Calculated properties

Bi3SbSe3Te3 (R3m)
functional: PET-MAD-S 1.6+D3(BJ) (machine-learned potential)
volume per atom: 31 Å³/atom

Ba2SrCaCd (P4/mmm)
functional: vdW-DF-cx
formation enthalpy: 0.1 eV per atom

ordered K0.5Rb0.5AlSe2 (Pm)
functional: PET-OMAD-S (machine-learned potential)
formation enthalpy: -1.1 eV per atom

NiCoO2 (R-3m), +3.6% biaxial strain in the (0001) plane
functional: optB88-vdW
N(E) within ~0.2 eV of EF: 0.403 states/eV per atom
mean carrier speed at the Fermi energy: 2.339 10⁵ m/s
ΔE vs. the undeformed cell: 22.27 meV atom⁻¹
mean biaxial stress (tension positive): 9.912 GPa

LiAl3As2Se2 (P-4m2)
functional: v2-sregTM
electron effective mass: 0.37 mₑ

ordered Ba0.25Sr0.75ClI (I4mm)
functional: SevenNet-0 (machine-learned potential)
volume per atom: 37 Å³/atom

PdPt2Sb2 (R-3m), -2% uniaxial strain along [1-100]
functional: PBEsol
remark: without LO-TO splitting
highest phonon wavenumber at q = 0 (without LO–TO splitting): 187 cm-1

HgAlSeI (P3m1)
functional: r²SCAN
hole effective mass (harmonic mean over directions): 0.684 mₑ

Mg2AsH (R-3m)
functional: HSE06
N(E) within ~0.2 eV of EF: 0.025 states/eV per atom

RuPt (P4/mmm), +3.6% shear strain between [100] and [001]
functional: PBEsol
remark: without LO-TO splitting
highest phonon wavenumber at q = 0 (without LO–TO splitting): 221 cm-1

ordered GeS0.5SeTe0.5 (P3m1)
functional: rVV10
volume per atom: 24 Å³/atom

Ta3MoAs4 (C2)
functional: PBEsol
volume per atom: 17 Å³/atom

Ta4W (R-3m)
functional: r2SCAN+rVV10
volume per atom: 17 Å³/atom

K2PdF3Cl (Amm2)
functional: r2SCAN+D3(BJ)-ATM
formation enthalpy: -2.2 eV per atom

Ge4F4I3Br (Cm)
functional: LDA
volume per atom: 21 Å³/atom

Ag5In (R32)
functional: r2SCAN+SOC
formation enthalpy: 0.0 eV per atom

MoNi (P4/mmm)
functional: r²SCAN
resistivity ρ at 300 K: 16 μΩ·cm

HfIn2Sn (I-4m2)
functional: PBEsol
volume per atom: 22 Å³/atom

MgGa2GeN4 (I-4)
functional: HSE06
theoretical band-gap energy: 3.3 eV

MgSn2O3 (Pmm2)
functional: HSE06
theoretical band-gap energy: 0.9 eV

Sc2B2AlN5 (R3m)
functional: HSE06
theoretical band-gap energy: 1.4 eV

Cs2AuF (R-3m)
functional: SevenNet-l3i5 (machine-learned potential)
volume per atom: 39 Å³/atom

ordered InP0.6Sb0.4 (R3m)
functional: PBEsol
volume per atom: 29 Å³/atom

NaHS (I4/m), -1.2% biaxial strain in the (001) plane
functional: PBEsol
remark: without LO-TO splitting
highest phonon wavenumber at q = 0 (without LO–TO splitting): 2270 cm-1

chalcopyrite ZnSiP2, -3% uniaxial strain along [110]
functional: HSE06
theoretical band-gap energy: 2.0 eV
measured: unstrained ZnSiP2 (chalcopyrite, I-42d): band gap = 2.07 eV (298 K, pseudodirect, possibly indirect)

Ga6AlBi7 (R3m), on the lattice of Ga6AlSb7
functional: PBEsol
theoretical band-gap energy: 0.0 eV

KLuS2 (R-3m), on the lattice of KInS2
functional: SOGGA
remark: without LO-TO splitting
highest phonon wavenumber at q = 0 (without LO–TO splitting): 288 cm-1
measured: unstrained KLuS2 (R-3m): highest zone-centre phonon = 287 cm⁻¹ (single crystal, 300 K, Raman)

NbTa2Ge2Si4 (C222)
functional: PBEsol
remark: without LO-TO splitting
highest phonon wavenumber at q = 0 (without LO–TO splitting): 400 cm-1

ordered Sn0.25Ge0.75 (R-3m)
functional: LDA
formation enthalpy: 0.0 eV per atom

Cd4HgS4Te (I-4m2)
functional: r2SCAN+D3(BJ)-ATM
remark: doubtful
hole effective mass (harmonic mean over directions): 0.593 mₑ

ordered RbSi0.5Ge0.5H3 (Pm)
functional: r²SCAN
volume per atom: 19 Å³/atom

Cs3RbAu2P2 (Pm), +3% biaxial strain in the (001) plane, other dimensions held
functional: r²SCAN
remark: doubtful
relative permittivity εr (electronic contribution, averaged over directions): 6.052
long-wavelength index of refraction (isotropic average): 2.460